Simulation summary

tetragonal Ba2SeH2 [I4/mmm] / DFT (PBEsol) / Hill shear modulus: 18.76 GPa / Young's modulus (Voigt–Reuss–Hill average): 48.35 GPa / C11: 80.23 GPa / C12: 15.24 GPa / C13: 22.56 GPa / C33: 62.50 GPa
orthorhombic SrNi2Ge2 [Fmmm] / r2SCAN meta-GGA / mean density of states in a window of roughly ±0.4 eV centred on EF: 0.601 states/eV per atom
(1 1 0) tetragonal Cu4As surface [I4/m], 4.1 Å slab / WC / mean density of states in a window of roughly ±0.2 eV centred on EF: 0.566 states/eV per atom
A-site-ordered perovskite CaMn3V4O12 / r2SCAN meta-GGA / mean density of states in a window of roughly ±0.4 eV centred on EF: 0.342 states/eV per atom / spin polarisation in the vicinity of the Fermi level: 99.96 % / highest spin magnetic moment among all atomic sites: 3.738 Bohr magnetons
orthorhombic CGe3 [Pmmn] / r2SCAN meta-GGA / mean atomic volume: 17.0 A^3/atom
monoclinic Sr2Ni2As2N [C2/m] / HSE06 hybrid DFT / calculated band gap: 0.00 eV
(1 0 0) orthorhombic V2MoB4 surface [Immm], 6.0 Å slab / DFT (PBEsol) / workfunction: 4.70 eV
tetragonal BaPd4Bi2 [P4_2/mnm], neutral vacant Bi site (Va(Bi)), relative to the pure elements, supercell of 28 atoms / r2SCAN+SOC (remark: doubtful: it includes the strain energy of another functional's geometry) / energy of formation: 1.26 eV
hexagonal magnesium diboride, substitutional Ti on the Mg site (Ti(Mg)), 1 out of 8 / HSE06 hybrid DFT / energy of substitution: -2.43 eV
CaBi2O4 [R-3m] / rev-vdW-DF2 / a: 3.948 Å / c-axis lattice parameter: 28.97 Å / mass density: 6.651 g cm⁻³ / mean nearest-neighbour (NN) spacing: 2.169 Å / average layer-to-layer distance: 9.656 Å
Mo3S5Se [P3m1], neutral S-on-Se antisite, 36-atom cell, from the pure elements / PET-OMat-S (machine-learned potential) (remark: doubtful: it includes the strain energy of another functional's geometry) / energy of formation: -0.43 eV
tetragonal EuCd11 [I4_1/amd] / DFT (PBEsol) (remark: doubtful) / mean density of states in a window of roughly ±0.4 eV centred on EF: 0.618 states/eV per atom
monoclinic CoFePdNi [P2/m] / r2SCAN meta-GGA / magnetization M: 1.53 μB/atom [measured: Fe0.25Co0.25Ni0.25Pd0.25 (alloy, Fm-3m): saturation moment per atom 1.478 μB (magnetization isotherm at 50 K)]
(1 1 0) cubic MnRuNiGa surface [F-43m], 8.3 Å slab / HSE06 hybrid DFT (remark: doubtful: it includes the strain energy of another functional's geometry) / surface energy γ: 1.91 J m-2
monoclinic Ga3Al3As2Sb4 [Pm], neutral Ga on the Sb site (Ga(Sb)) (site 3 of 4), relative to the pure elements, supercell of 24 atoms / SevenNet-l3i5 (machine-learned potential) / energy of formation: 1.04 eV
tetragonal Zn2PAt [I-42d] / DFT (PBEsol) (remark: without LO-TO splitting) / maximum zone-center phonon frequency (no LO-TO splitting): 402 cm^-1
(10-10) hexagonal La6InSn2 surface [P-62m], 22.6 Å slab / DFT (PBEsol) / mean density of states in a window of roughly ±0.2 eV centred on EF: 1.454 states/eV per atom
In2Ga2SnO8 [C2/m] / r2SCAN meta-GGA / calculated largest eigenvalue gap in the neighborhood of the Fermi level: 2.244 eV / calculated E_gap (HOMO-LUMO): 2.244 eV
InGaPSb [P3m1], (11-20) surface, 6.3 Å film / DFT-LDA / surface energy γ: 0.43 J m-2
ZrCoC [P-62m], (10-10) surface, 10.3 Å film / r2SCAN meta-GGA / mean density of states in a window of roughly ±0.2 eV centred on EF: 0.206 states/eV per atom / spin polarisation in the vicinity of the Fermi level: 5.48 % / highest spin magnetic moment among all atomic sites: 1.578 Bohr magnetons
Lu2Ge2O7 [C2/m], (110) surface, 5.4 Å film / vdW-DF2 (remark: doubtful: it includes the strain energy of another functional's geometry) / surface energy γ: 1.07 J m-2
hexagonal Ti2GaN [P6_3/mmc], substitutional Bi on the Ga site (Bi(Ga)), 1 out of 8 / HSE03 / mean density of states in a window of roughly ±0.4 eV centred on EF: 0.364 states/eV per atom
tetragonal Ru2Ge3, substitutional Ag on the Ru site (Ag(Ru)) (site 1 of 3), 1 out of 16 / optB88-vdW (remark: doubtful: it includes the strain energy of another functional's geometry) / energy of substitution: 3.02 eV
tetragonal ZrTiCu2Si4 [P4mm], neutral vacant Zr site (Va(Zr)), relative to the pure elements, supercell of 32 atoms / PET-OMAD-S (machine-learned potential) / energy of formation: 4.39 eV